Computed values

(001)-oriented rutile germanium dioxide surface, 5.8 Å thick film / PBE+D3(BJ) / electron affinity: 5.82 eV
sphalerite (zinc sulfide), (110) slab, 11.4 Å thick film / DFT-r2SCAN / electron affinity: 3.39 eV; vs lab value: electron affinity 3.8 eV ((110) face, photoemission ionisation energy minus band gap)